BCl2F in Cmcm, No. 63 was studied in RS-DDH, where its computed Eg equals 9.8 eV.
Within DD-PBE0+SOC, As2BeRb4 in R-3m, No. 166 is found to have a computed Eg of 1.9 eV.
Within r2SCAN meta-GGA, BiBr6CsSr in P312, No. 149 (-1.6% (11-20) biaxial strain) is found to have a computed Eg of 4.0 eV.
Measurements on unstrained AgInO2 (R-3m) find a band gap of 2.0 eV. delafossite AgInO2 in R-3m (+1.6% biaxial strain in the (11-20) plane, other dimensions held) was studied in r2SCAN meta-GGA, where its computed Eg equals 0.6 eV.
Al6MoTi4W in C2/m, No. 12 was studied in HSE06 hybrid DFT, where its computed Eg equals 0.0 eV.
CdMgTe2 in Pmn2_1, No. 31 was studied in HSE06 hybrid DFT, where its computed Eg equals 2.3 eV.
When Be3N2 (Ia-3) is measured, the band gap is 3.8 eV (film, ellipsometry). Within HSE06 hybrid DFT, hexagonal Be3N2 is found to have a computed Eg of 4.6 eV.
AgIn3Ir2 in P4/mmm, No. 123 (in the unit cell of Cd3Ir2Ag) was studied in MS-PBEl, where its computed Eg equals 0.0 eV.
Y2AuPd in Fm-3m was studied in HSEsol, where its computed Eg equals 0.0 eV.
Within HSE06 hybrid DFT, Y2SSe2 in C2/m is found to have a computed Eg of 2.2 eV.
Ta2Fe in P-3m1 (at 2.5 GPa) was studied in HSEsol, where its computed Eg equals 0.0 eV.
Within ωB97X, Ba2ORbSb in P4/mmm, No. 123 (in the unit cell of KBa2SbO) is found to have a computed Eg of 4.7 eV.